CsBeAsO4 (Pna21) was studied in r²SCAN, where its mean atomic volume equals 15.4 Å3/atom. As measured, CsBeAsO4 (Pna21) has a volume of 15.20 Å³/atom (293 K, diffraction).

Ba4Cu3Ge20 (Pm-3n) was studied in r²SCAN, where its elastic stiffness C11 equals 98.9 GPa, its elastic stiffness C12 equals 47.9 GPa and its elastic stiffness C44 equals 39.0 GPa.

tetragonal CrFe3Pd12 (P4/mmm, no. 123) was studied in r²SCAN, where its formation enthalpy equals -0.15 eV atom⁻¹.

YPtBi (F-43m) was studied in r2SCAN+rVV10, where its solar absorptance of an opaque sample equals 54 %, its visible light transmission (VLT) through a 10 nm film equals 20 % and its average imaginary part of the interband relative permittivity (800–2500 nm) equals 11.